Task: estimate the r²SCAN result for BaSnN3 in Pm-3m (at 3 GPa) (remark: without LO-TO splitting).
Answer: maximum zone-center phonon frequency (no LO-TO splitting) 677 1/cm

Q: What does PBEsol give for Tl5InBi6 in I4/mmm?
A: The mean atomic volume is 29.6 Å3/atom.

Task: estimate the LDA result for SiSn in P6₃mc.
Answer: isotropic shear modulus μ (Hill approximation) 43.39 GPa, E_VRH 106.9 GPa, elastic modulus C11 131.2 GPa, elastic modulus C12 39.27 GPa and elastic modulus C13 26.38 GPa

Task: estimate the LDA result for ZrSnS4 in P2/m.
Answer: mean atomic volume 21.5 Å3/atom

Q: What does r²SCAN give for B2 TaRu in Pm-3m?
A: The average DOS within approximately ±0.2 eV of the Fermi level is 1.461 states/eV per atom, the average electron speed at the Fermi level is 3.384 10⁵ m/s and the structural energy difference relative to the P4/mmm form is 38.01 meV atom⁻¹.

As measured, Na (Im-3m) has a C44 of 4.2 GPa (300 K) and a Poisson's ratio of 0.34.
Q: What does r²SCAN give for Na (sodium) in Im3̄m?
A: The elastic modulus C44 is 6.18 GPa and the Voigt-Reuss-Hill Poisson ratio ν_VRH is 0.336.

Task: estimate the PBE result for B19 PdTi in Pmma (+3% uniaxial strain along [010]).
Answer: longest Pd–neighbour distance in the first coordination sphere 2.928 Å and average transverse strain -0.845 %

Q: What does HSE06 give for a 2D sheet of PtS₂ (platinum(IV) sulfide)?
A: The theoretical min. direct gap is 2.738 eV.

Task: estimate the rev-vdW-DF2 result for W2SeTe3 in P3m1.
Answer: lattice parameter a 3.475 Å, cell length c 13.86 Å, ρ 9.502 g/cm3, nearest-neighbor distance averaged over all atoms 2.677 Å, smallest first-neighbour distance of tellurium 2.726 Å and longest Te–neighbour distance in the first coordination sphere 2.735 Å

Task: estimate the PBE result for Ga₂Sc₅N₇ in R3̄m (+0.5% biaxial strain in the (0001) plane).
Answer: orientationally averaged effective hole mass (harmonic average) 0.652 m_e, total energy per atom referenced to zero strain 0.727 meV atom⁻¹ and average in-plane stress (tensile positive) 2.327 GPa

Task: estimate the PBE result for a 2D sheet of ZrHfSe₂Te₂ (+3% biaxial strain in its plane).
Answer: IP 5.08 eV

Task: estimate the WC result for ZrHf in P6̄m2 (-4.5% biaxial strain in the (0001) plane, other dimensions held).
Answer: theoretical bandgap 0.00 eV

Experimentally, Ir (Fm-3m) has a C44 of 256 GPa (fcc, 298 K), a Poisson's ratio of 0.26, a longitudinal speed of sound of 5380 m/s, or 5.38 km/s (fcc, 293 K), a transverse speed of sound of 3.145 km/s (298 K, quasi-isotropic) and a Debye temperature of 420 K (calorimetric, limit T to 0 K).
Task: estimate the PBEsol result for face-centered cubic iridium.
Answer: elastic modulus C44 281.8 GPa, Voigt-Reuss-Hill Poisson ratio ν_VRH 0.243, longitudinal sound speed in the polycrystalline material 5.610 km/s, transverse acoustic velocity vT in polycrystalline form 3.270 km/s and elastic-constant Debye temperature TD 447.1 K

Task: estimate the PBE+D3 result for Al₄P₂AsSb in Cm (remark: doubtful).
Answer: average electron effective mass 0.33 m_e

Task: estimate the PBEsol result for FeBiSc₂O₆ in R3 (+4.5% biaxial strain in the (11-20) plane).
Answer: cell length c 14.86 Å, ρ 5.904 g/cm3, nearest-neighbor distance averaged over all atoms 2.041 Å, smallest first-neighbour distance of bismuth 2.323 Å, longest Bi–neighbour distance in the first coordination sphere 2.433 Å and relative change in the (112̄0) interplanar spacing -3.979 %

Task: estimate the LDA result for NiCuSrAs₂ in I4̄m2 (+3% uniaxial strain along [100]) (remark: doubtful: it includes the strain energy of another functional's geometry).
Answer: total energy per atom referenced to zero strain 12.43 meV atom⁻¹

Q: What does PBEsol+D3 give for a 2D sheet of Sn₃CuO₄ (+1.5% uniaxial strain in its plane, at right angles to a shortest lattice vector) (remark: doubtful)?
A: The workfunction is 4.63 eV.

As measured, BeSO4 (α, I-4) has a formation enthalpy of -2.0818 eV/atom (298 K).
Task: estimate the r²SCAN result for BeSO4 in F-43m.
Answer: formation energy per atom -1.90 eV/atom

Q: What does HSE06@PBE give for Ge₃Si₃N₈ in C2 (-1% biaxial strain in the (010) plane)?
A: The theoretical bandgap is 4.31 eV.

Q: What does MACE-MPA-0 (machine-learned potential) give for Al₃NPAs in P3m1 (-0.75% uniaxial strain along [0001])?
A: The mean atomic volume is 17.7 Å3/atom.

Task: estimate the PBEsol result for Sr4RhTaO8 in C2/m.
Answer: lattice parameter a 13.10 Å, lattice constant b 3.985 Å, cell length c 7.836 Å, ρ 6.485 g/cm3, nearest-neighbor distance averaged over all atoms 2.111 Å and lattice parameter β (conventional cell) 107.4 deg

In the lab, unstrained TiO2 (anatase, I41/amd) shows a smallest direct gap of 3.5 eV.
Q: What does PBE give for anatase TiO2 in I41/amd (+4.5% shear strain between [110] and [001])?
A: The theoretical min. direct gap is 2.490 eV.

Q: What does r²SCAN give for thortveitite-type calcium pyroarsenate (remark: doubtful)?
A: The orientationally averaged effective hole mass (harmonic average) is 2.039 m_e.

Task: estimate the PBEsol result for Al₃In₂CuO₈ in Cm (remark: doubtful: it includes the strain energy of another functional's geometry).
Answer: formation energy per atom -2.19 eV/atom

Q: What does SevenNet-0 (machine-learned potential) give for TiHfSn₂O₆ in I4mm?
A: The formation energy per atom is -2.43 eV/atom.

Task: estimate the PBE result for CuAg₂ClBr₂ in P3m1 (remark: doubtful: the gap is so narrow that the bands may be crossed or inverted).
Answer: theoretical bandgap 0.04 eV

When KCl (Fm-3m) is measured, the band gap is 8.4 eV (direct).
Q: What does PBEsol give for rock-salt potassium chloride in Fm3̄m?
A: The theoretical min. direct gap is 5.117 eV.

In experiments on LiInTe2 (tetragonal, I-42d), the density is 4.87 g/cm³.
Q: What does PBEsol give for LiInTe₂ (lithium indium telluride) in R3m?
A: The lattice parameter a is 4.507 Å, the cell length c is 21.70 Å, the ρ is 4.919 g/cm3, the nearest-neighbor distance averaged over all atoms is 2.702 Å, the smallest first-neighbour distance of indium is 2.679 Å and the longest In–neighbour distance in the first coordination sphere is 2.891 Å.

Q: What does PBE give for Sn4SiGe3 in Pm?
A: The formation energy per atom is 0.11 eV/atom.

Q: What does PET-OMAD-S (machine-learned potential) give for Sc3Ga2N5 in C2/m?
A: The lowest Γ-point phonon frequency excluding acoustic modes (imaginary reported as negative) is 105.7 1/cm.

Q: What does MACE-MPA-0 (machine-learned potential) give for Al₂Cu₅Ni in R3̄m (-3% biaxial strain in the (11-20) plane)?
A: The mean atomic volume is 11.8 Å3/atom.

Q: What does PBEsol give for CoHgPt₂O₄ in P2/m?
A: The theoretical bandgap is 0.00 eV.